Simulation summary

formula  case  theory  theoretical band gap [eV]  measured
tetradymite-type Sb₂SeTe₂  two-dimensional structure, 3L  HSE06  0.44  bulk Sb2SeTe2 (R-3m): band gap 0.34 eV (296 K, optical transmission)